Relaxed structures from a DFT study of Ni on B's site in BP (F-43m)

They can include metastable forms and reference structures, such as a clean host or a free molecule. Learned potentials proposed many of the starting structures, and made any amorphous part.

A periodic cell (B26NiP27, charge -3), relaxed in DD-RSH-CAM:
54
Lattice="-6.8043 0 6.8043 0 6.8043 6.8043 -6.8043 6.8043 0" pbc="T T T"
B -4.536 2.268 2.268
P -3.396 3.41 3.398
P -5.669 5.684 3.382
P -7.924 7.941 3.382
B -4.534 4.552 4.547
B -6.797 6.812 4.545
B -9.06 9.072 4.546
B -9.067 4.54 4.55
P -5.66 3.396 5.674
P -7.932 5.678 5.677
P -3.377 5.678 5.673
P -10.219 7.948 5.673
P -5.663 7.947 5.676
P -7.932 10.227 5.673
Ni -6.781 0.02 6.78
B -6.794 4.538 6.818
B -9.073 6.815 6.818
B -4.524 6.809 6.818
B -6.8 9.083 6.819
B -11.312 9.107 6.854
B -9.073 11.336 6.854
P -7.924 3.386 7.938
P -10.225 5.684 7.939
P -5.662 5.676 7.948
P -7.934 7.946 7.948
P -3.37 7.938 7.939
P -10.193 10.22 7.928
P -5.67 10.237 7.938
P -12.426 7.994 7.987
P -7.952 12.455 7.976
B -9.057 4.552 9.072
B -11.327 6.848 9.096
B -6.796 6.813 9.094
B -13.565 9.088 9.094
B -9.068 9.083 9.095
B -11.329 11.348 9.094
B -6.832 11.344 9.09
B -9.067 13.58 9.093
P -7.931 5.678 10.228
P -10.197 7.929 10.218
P -5.662 7.947 10.23
P -12.482 10.219 10.216
P -7.915 10.209 10.215
P -10.202 12.499 10.216
B -9.076 6.853 11.345
B -6.835 9.09 11.349
B -13.567 11.333 11.347
B -11.328 13.573 11.345
B -11.33 9.085 11.356
P -7.974 7.994 12.441
P -12.427 12.429 12.439
P -10.198 10.215 12.495
B -9.067 9.082 13.586
B -11.333 11.345 13.586

A periodic cell (B26NiP27, charge -3, net moment 2 μB), relaxed in DD-RSH-CAM with forces of up to 0.15 eV/Å left:
54
Lattice="-6.8043 0 6.8043 0 6.8043 6.8043 -6.8043 6.8043 0" pbc="T T T"
B -4.535 2.269 2.278
B -6.816 4.54 2.295
B -9.068 6.791 2.296
P -3.395 3.409 3.398
P -5.664 5.68 3.401
P -7.929 7.945 3.401
B -6.826 2.3 4.53
B -11.309 6.781 4.528
B -9.07 4.539 4.561
B -4.532 4.547 4.559
B -6.797 6.812 4.562
B -9.064 9.076 4.559
P -5.67 3.4 5.675
P -7.933 5.677 5.678
P -3.385 5.685 5.674
P -10.211 7.939 5.675
P -5.661 7.947 5.677
P -7.924 10.222 5.674
B -9.084 2.297 6.807
B -11.314 4.522 6.806
B -6.8 4.542 6.828
B -9.069 6.809 6.829
B -4.526 6.815 6.828
B -11.326 9.09 6.843
B -6.794 9.082 6.828
B -9.069 11.342 6.84
P -7.931 3.396 7.94
P -10.214 5.678 7.941
P -5.665 5.681 7.943
P -7.929 7.943 7.943
P -3.38 7.946 7.94
P -10.197 10.216 7.931
P -5.663 10.228 7.94
P -12.425 7.993 8.024
P -7.96 12.449 7.998
B -9.059 4.55 9.083
B -11.323 6.833 9.108
B -6.797 6.812 9.098
B -13.582 9.091 9.107
B -9.065 9.08 9.097
B -11.333 11.348 9.097
P -7.931 5.679 10.22
P -10.203 7.928 10.211
P -5.662 7.946 10.22
P -12.486 10.21 10.211
P -7.913 10.222 10.207
P -10.191 12.499 10.207
B -9.089 6.842 11.333
B -13.573 11.323 11.335
B -11.328 9.086 11.365
P -8.05 8.065 12.383
P -12.353 12.358 12.383
P -10.199 10.215 12.501
Ni -6.773 6.835 13.486

A periodic cell (B26NiP27, charge -1, net moment 2 μB), relaxed in DD-RSH-CAM with forces of up to 0.12 eV/Å left:
54
Lattice="-6.8043 0 6.8043 0 6.8043 6.8043 -6.8043 6.8043 0" pbc="T T T"
B -2.307 2.31 0.011
B -4.496 4.496 0.011
B -4.544 2.262 2.284
B -6.814 4.533 2.282
B -9.075 6.795 2.283
B -4.532 6.816 2.283
P -3.401 3.403 3.405
P -5.672 5.674 3.394
P -7.935 7.937 3.394
B -6.827 2.304 4.525
B -9.073 4.536 4.545
B -4.54 4.542 4.548
B -11.307 6.782 4.524
B -6.804 6.805 4.544
B -9.067 9.069 4.548
B -4.534 9.075 4.545
B -6.78 11.306 4.525
P -5.673 3.401 5.673
P -7.938 5.671 5.671
P -3.398 5.675 5.672
P -10.209 7.936 5.672
P -5.669 7.939 5.671
P -7.934 10.21 5.673
B -6.804 4.539 6.817
B -9.072 6.804 6.817
B -4.536 6.806 6.817
B -11.327 9.087 6.823
B -6.803 9.072 6.817
B -9.084 11.328 6.823
P -7.937 3.401 7.942
P -10.209 5.671 7.943
P -5.669 5.671 7.945
P -7.939 7.94 7.945
P -3.398 7.939 7.943
P -10.206 10.208 7.923
P -5.67 10.21 7.942
P -12.421 7.994 7.997
P -7.991 12.421 7.997
B -9.064 4.545 9.088
B -6.804 6.805 9.09
B -13.597 9.077 9.086
B -9.075 9.077 9.086
B -11.336 11.338 9.086
P -7.932 5.676 10.226
P -10.218 7.924 10.197
P -5.675 7.934 10.226
P -12.49 10.195 10.196
P -7.922 10.22 10.197
P -10.194 12.491 10.197
B -9.105 6.829 11.328
P -8.1 8.106 12.369
P -12.312 12.309 12.369
P -10.206 10.208 12.494
Ni -6.804 6.805 13.447

A periodic cell (B26NiP27, charge +1, net moment 2 μB), relaxed in DD-RSH-CAM with forces of up to 0.14 eV/Å left:
54
Lattice="-6.8043 0 6.8043 0 6.8043 6.8043 -6.8043 6.8043 0" pbc="T T T"
Ni -6.804 6.805 0.113
B -2.296 0.013 2.286
B -4.506 6.793 2.286
P -3.402 3.403 3.391
P -5.674 5.676 3.4
P -7.933 7.935 3.4
B -2.264 2.268 4.527
B -4.539 4.539 4.527
B -6.804 6.805 4.536
P -5.681 3.413 5.655
P -7.939 5.671 5.663
P -3.411 5.681 5.654
P -10.196 7.929 5.654
P -5.668 7.94 5.663
P -7.927 10.198 5.655
B -4.523 2.283 6.745
B -2.28 4.524 6.745
B -6.805 4.541 6.802
B -9.07 6.804 6.802
B -4.538 6.807 6.802
B -6.802 9.07 6.802
P -7.94 3.406 7.921
P -10.204 5.667 7.922
P -5.673 5.676 7.928
P -7.934 7.935 7.928
P -3.403 7.944 7.922
P -5.667 10.205 7.922
P -10.206 10.208 7.967
P -12.309 8.106 8.111
P -8.102 12.309 8.111
B -6.811 2.301 9.091
B -9.07 4.538 9.066
B -4.545 4.547 9.074
B -6.804 6.805 9.07
B -9.062 9.063 9.074
B -4.537 9.072 9.066
B -6.796 11.31 9.091
P -7.935 5.672 10.198
P -10.188 7.933 10.224
P -5.672 7.939 10.198
P -12.482 10.224 10.223
P -7.93 10.191 10.223
P -10.224 12.482 10.224
B -6.8 4.53 11.323
B -9.078 6.802 11.323
B -4.529 6.809 11.323
B -11.337 9.076 11.338
B -6.807 9.081 11.323
B -9.074 11.339 11.338
P -8.012 8.018 12.403
P -12.4 12.397 12.403
P -10.206 10.207 12.485
B -9.088 9.091 13.588
B -11.324 11.324 13.588

A periodic cell (B26NiP27, net moment 3 μB), relaxed in DD-RSH-CAM with forces of up to 0.11 eV/Å left:
54
Lattice="-6.8043 0 6.8043 0 6.8043 6.8043 -6.8043 6.8043 0" pbc="T T T"
Ni -6.804 6.805 0.117
P -3.401 3.403 3.39
P -5.674 5.675 3.39
P -7.933 7.935 3.39
B -2.263 2.266 4.529
B -4.54 4.541 4.529
B -6.804 6.805 4.535
P -5.675 3.408 5.655
P -7.938 5.671 5.661
P -3.406 5.676 5.655
P -10.202 7.934 5.655
P -5.669 7.94 5.661
P -7.932 10.203 5.655
B -4.508 2.298 6.774
B -6.803 4.54 6.803
B -2.295 4.508 6.774
B -9.07 6.806 6.803
B -4.537 6.805 6.803
B -6.805 9.071 6.804
P -7.938 3.403 7.923
P -10.207 5.67 7.923
P -5.67 5.673 7.931
P -7.937 7.938 7.931
P -3.401 7.941 7.923
P -10.206 10.208 7.933
P -5.669 10.208 7.923
P -12.32 8.095 8.078
P -8.091 12.32 8.078
B -6.804 2.302 9.096
B -9.068 4.54 9.068
B -4.539 4.541 9.077
B -11.308 6.802 9.097
B -6.804 6.805 9.075
B -2.299 6.809 9.097
B -9.069 9.07 9.077
B -4.539 9.071 9.068
B -6.803 11.309 9.096
P -7.936 5.672 10.202
P -10.192 7.928 10.216
P -5.671 7.939 10.202
P -12.486 10.221 10.215
P -7.925 10.194 10.215
P -10.219 12.488 10.216
B -9.079 6.811 11.329
B -11.338 9.076 11.341
B -6.812 9.081 11.33
B -13.6 11.334 11.33
B -9.073 11.339 11.341
B -11.332 13.604 11.329
P -8.012 8.015 12.399
P -12.4 12.4 12.399
P -10.206 10.208 12.48
B -9.087 9.09 13.591
B -11.324 11.325 13.591

A periodic cell (B26NiP27, charge +1, net moment 2 μB), relaxed in HSE06:
54
Lattice="-6.8043 0 6.8043 0 6.8043 6.8043 -6.8043 6.8043 0" pbc="T T T"
B -2.284 0.021 2.289
B -4.534 2.271 2.268
B -0.016 2.289 2.291
B -6.787 4.518 2.291
B -2.269 4.536 2.268
B -4.519 6.786 2.289
P -3.402 3.403 3.398
P -5.67 5.671 3.418
P -7.938 7.94 3.418
B -4.52 0.012 4.513
B -6.798 2.287 4.512
B -2.271 2.274 4.544
B -9.072 4.536 4.543
B -4.532 4.533 4.544
B -6.804 6.805 4.546
B -2.283 6.795 4.513
B -4.535 9.075 4.544
P -5.681 3.409 5.666
P -7.939 5.671 5.669
P -3.406 5.682 5.666
P -10.201 7.929 5.666
P -5.668 7.94 5.669
P -7.926 10.202 5.666
Ni -6.804 0.001 6.803
B -4.542 2.264 6.773
B -6.807 4.54 6.809
B -2.26 4.543 6.773
B -9.072 6.802 6.809
B -4.536 6.809 6.809
B -6.801 9.071 6.809
P -7.941 3.406 7.929
P -10.204 5.667 7.929
P -5.672 5.675 7.93
P -7.935 7.936 7.93
P -3.403 7.944 7.929
P -5.667 10.205 7.929
P -10.206 10.208 7.964
P -12.392 8.026 8.071
P -8.02 12.389 8.071
B -4.544 4.545 9.073
B -6.804 6.805 9.07
B -9.063 9.065 9.073
P -7.935 5.671 10.194
P -10.201 7.947 10.21
P -5.672 7.939 10.194
P -12.468 10.211 10.208
P -7.944 10.204 10.208
P -10.211 12.468 10.21
B -6.809 4.52 11.316
P -8.03 8.038 12.382
P -12.382 12.377 12.382
P -10.206 10.207 12.478
B -9.089 9.092 13.602
B -11.323 11.323 13.602

A periodic cell (B26NiP27, charge +1), relaxed in DD-RSH-CAM with forces of up to 0.10 eV/Å left:
54
Lattice="-6.8043 0 6.8043 0 6.8043 6.8043 -6.8043 6.8043 0" pbc="T T T"
B -2.351 2.336 0.038
B -4.471 4.454 0.038
B -0.017 2.254 2.241
B -4.554 6.784 2.24
B -2.263 4.542 2.307
P -3.412 3.394 3.408
P -5.683 5.666 3.384
P -7.943 7.927 3.384
B -4.554 4.537 4.529
B -11.328 6.782 4.545
B -6.813 6.797 4.525
B -2.299 6.811 4.546
B -9.073 9.056 4.529
B -4.551 9.059 4.532
B -6.789 11.299 4.541
P -5.693 3.415 5.658
P -7.943 5.669 5.66
P -3.43 5.674 5.66
P -10.198 7.919 5.66
P -5.684 7.924 5.66
P -7.934 10.177 5.658
B -4.546 2.263 6.749
B -2.276 4.527 6.749
B -6.819 4.539 6.811
B -9.074 6.791 6.811
B -4.554 6.802 6.811
B -6.808 9.053 6.811
P -7.957 3.419 7.942
P -10.192 5.652 7.942
P -5.686 5.67 7.938
P -7.941 7.922 7.938
P -3.434 7.941 7.942
P -12.453 7.965 7.945
P -10.215 10.199 7.937
P -5.67 10.174 7.942
P -7.977 12.433 7.946
B -2.269 6.809 9.045
B -6.805 11.339 9.045
B -4.547 4.528 9.063
B -6.813 6.797 9.094
B -9.081 9.065 9.063
B -4.559 9.051 9.111
P -7.927 5.676 10.241
P -10.224 7.939 10.188
P -5.699 7.917 10.242
P -12.478 10.181 10.182
P -7.954 10.216 10.182
P -10.206 12.458 10.188
B -6.838 9.098 11.344
B -9.076 11.339 11.337
P -8.129 8.129 12.467
P -10.216 10.199 12.461
P -12.302 12.269 12.467
Ni -6.813 6.797 13.333

A periodic cell (B26NiP27, charge +1), relaxed in DD-RSH-CAM with forces of up to 0.16 eV/Å left:
54
Lattice="-6.8043 0 6.8043 0 6.8043 6.8043 -6.8043 6.8043 0" pbc="T T T"
B -2.34 2.324 0.036
B -4.482 4.465 0.036
B -0.021 2.261 2.255
B -2.265 4.539 2.299
B -4.546 6.781 2.255
P -3.412 3.394 3.405
P -5.682 5.665 3.391
P -7.944 7.928 3.391
B -4.551 4.534 4.533
B -6.813 6.797 4.53
B -2.307 6.806 4.531
B -9.076 9.06 4.533
B -4.549 9.061 4.534
B -6.796 11.295 4.528
P -5.689 3.411 5.661
P -7.944 5.667 5.661
P -3.426 5.671 5.662
P -10.201 7.922 5.662
P -5.682 7.926 5.661
P -7.937 10.182 5.662
B -4.538 2.269 6.767
B -6.818 4.537 6.81
B -2.284 4.52 6.766
B -9.075 6.792 6.81
B -4.552 6.801 6.81
B -6.809 9.055 6.81
P -7.954 3.415 7.941
P -10.195 5.655 7.941
P -5.684 5.667 7.936
P -7.943 7.925 7.937
P -3.431 7.939 7.941
P -10.215 10.199 7.934
P -5.673 10.178 7.94
P -12.418 7.998 7.991
P -8.013 12.4 7.991
B -4.546 4.527 9.066
B -6.813 6.797 9.086
B -2.277 6.813 9.059
B -9.081 9.066 9.066
B -4.557 9.053 9.102
B -6.802 11.333 9.059
P -7.93 5.675 10.229
P -10.226 7.935 10.188
P -5.696 7.919 10.229
P -12.483 10.182 10.184
P -7.949 10.216 10.183
P -10.204 12.462 10.188
B -6.832 9.103 11.332
B -9.078 11.337 11.339
B -11.32 13.591 11.335
P -8.153 8.147 12.4
P -12.278 12.251 12.4
P -10.216 10.199 12.469
Ni -6.813 6.797 13.347
